Simulation summary

1. orthorhombic Y2Cu2In in Immm, lattice parameters set to Y2Ir2In values: HISS computed band-gap energy 0.00 eV
2. tetragonal HfTa2W3C6 in P4/mmm: PBEsol computed band-gap energy 0.00 eV
3. hexagonal WRh5 in P-62m: HISS computed band-gap energy 0.00 eV
4. Ta3Pb in Cmcm: PBEsol computed band-gap energy 0.00 eV; vs experiment: Ta3Pb (Pm-3n): band gap 0 eV (a metal, no gap)
5. monoclinic Hg2Br3I in Cm, at 0.5 GPa: LDA computed band-gap energy 1.05 eV
6. Rb2LaAgI6 in P-3m1: vdW-DF3-opt1 computed band-gap energy 2.17 eV
7. orthorhombic Zr3SiSe in Cmcm, (001) biaxial strain, ε_∥ = +2.4%, ε_⊥ = 0: vdW-DF-cx computed band-gap energy 0.00 eV
8. orthorhombic Ge7C in Amm2, +1.6% (001) biaxial strain: GFN1-xTB (tight binding) computed band-gap energy 0.00 eV
9. monoclinic CdGeBr4 in C2/m: HSE06 computed band-gap energy 3.33 eV
10. triclinic MgCdGe2P3As in P1: B1WC computed band-gap energy 1.90 eV
11. rhombohedral KNbO3 in R3m, +1.5% uniaxial strain along [1-100], other dimensions held: HSE06 computed band-gap energy 3.71 eV
12. antifluorite Rb2O: HSE06 computed band-gap energy 2.79 eV
13. La2Rh4FeNiB2 in I4/mmm: v2-sregTM computed band-gap energy 0.00 eV
14. cubic RbKSe in F-43m: PBEsol computed band-gap energy 1.92 eV
15. trigonal Hf2ZrSSe5 in P3m1, lattice parameters set to Hf2TiSSe5 values: HISS computed band-gap energy 0.98 eV
16. rhombohedral SrMgAuAg in R3m: HSEsol computed band-gap energy 0.00 eV
17. tetragonal Al7PSb6 in I-4m2: PBEsol computed band-gap energy 0.79 eV
18. monoclinic HgZn4SeTe4 in Cm, +1.5% (001) biaxial strain: DSH computed band-gap energy 1.61 eV
19. rhombohedral SrTiN2 in R-3m: PBEsol computed band-gap energy 0.00 eV; vs experiment: SrTiN2 (P4/nmm): band gap 1.63 eV (polycrystal, optical absorption edge)
20. Hf2CSe in R-3m: WC computed band-gap energy 0.00 eV
21. monoclinic Ca3Sn2PbTe6 in C2/m: r2SCAN-L computed band-gap energy 0.71 eV
22. cubic PdSnSb in F-43m, lattice parameters set to NiSnSb values: BLYP computed band-gap energy 0.00 eV
23. ZrTiNbPd in Cmm2: HSE06 computed band-gap energy 0.00 eV
24. chalcopyrite GaAlN2, +0.8% (100) biaxial strain: HSE06 computed band-gap energy 4.17 eV
25. wurtzite GaN in P63mc: PBEsol+D3(BJ) computed band-gap energy 1.97 eV; vs experiment: band gap 3.3 eV (wurtzite)
26. Zn4Sn3GeN8 in P1, at 10 GPa: PBEsol computed band-gap energy 0.63 eV
27. tetragonal ZrO2 in P42/nmc: HSE06 computed band-gap energy 5.66 eV; vs experiment: band gap 5.8 eV (tetragonal)
28. rhombohedral Pt2Cu3 in R-3m, (0001) biaxial strain, ε_∥ = +2.4%, ε_⊥ = 0: PBEsol computed band-gap energy 0.00 eV
29. trigonal LuAlWO6 in P312: HSE06 computed band-gap energy 4.49 eV
30. CdPb3S3Se in R3m, on the lattice of CdHg3S3Se: HSE06 (remark: doubtful: a control may not isolate what it is meant to, or may not be quite as described) computed band-gap energy 0.74 eV
31. tetragonal RbK4CuO2S in P4/mmm: HISS+SOC computed band-gap energy 3.24 eV
32. hexagonal Mg3N2 in P63/mmc, -2.25% (0001) biaxial strain: HSE06 computed band-gap energy 2.61 eV; vs experiment: unstrained Mg3N2 (anti-bixbyite, Ia-3): band gap 2.8 eV